r2SCAN+rVV10 run on rhombohedral Ta₄Se₉ (No. 160) finished: energy of formation = -0.76 eV/atom
an estimate of Ce³⁺'s light (PBEsol ΔSCF and a learned potential's force constants, scaled to measurement) run on orthorhombic GdBS₃ (No. 33) finished: estimated energy of Ce³⁺'s 5d-4f emission = 2.73 eV
r2SCAN meta-GGA run on rhombohedral Zr₃ON (No. 148) finished: energy of formation = -1.95 eV/atom
the study of a defect (r2SCAN, against HSE06's band edges) run on trigonal Ge₃SiO (No. 143), hydrogen at an interstitial site (Hᵢ) finished: defect's formation energy in mid-gap, under the growth that favours it = 1.54 eV